Simulation summary

| crystal | space group | system | functional | bulk modulus [GPa] | experiment |
|---|---|---|---|---|---|
| Sn2GeSi | Pmm2 | - | PET-MAD-S 1.6 (machine-learned potential) | 54 | - |
| Pt4S7Te | R3m, rhombohedral | - | MACE-MPA-0 (machine-learned potential) | 54 | - |
| FeCoNi6 | P4/mmm, tetragonal | - | MACE-MPA-0 (machine-learned potential) | 215 | - |
| Mg3B2Se6 | Pnnm, orthorhombic | - | MACE-MPA-0 (machine-learned potential) | 46 | - |
| cubic perovskite CsMgF3 | - | - | LDA | 90 | - |
| rock-salt TaC | Fm-3m | - | PBEsol | 347 | bulk modulus 330 GPa |
| CaTiO3 | Pm-3m | on the lattice of SrTiO3 | optB88-vdW | 151 | unstrained CaTiO3 (Pnma): bulk modulus 180.6 GPa (X-ray diffraction in a diamond-anvil cell) |
| Sc3AlN4 | Pm, monoclinic | - | r2SCAN | 168 | - |
| BaTaO3 | Pm-3m, cubic | - | LDA | 210 | - |
| Zn2SeTe | R3m, rhombohedral | - | PBEsol | 57 | - |
| Cs2PtAuH6 | Fm-3m, cubic | - | SevenNet-l3i5 (machine-learned potential) | 15 | - |
| cubic NbN | - | - | r2SCAN | 325 | bulk modulus 319 GPa (on a polycrystal) |
| Li3As | P63/mmc, hexagonal | - | LDA | 40 | - |
| BaSrIn4As4 | P-3m1, trigonal | - | PET-OMat-S (machine-learned potential) | 41 | - |
| LiScO2 | P41212, tetragonal | - | MACE-MPA-0 (machine-learned potential) | 53 | - |
| GaAlNBi | Pmm2, orthorhombic | - | PBE | 66 | - |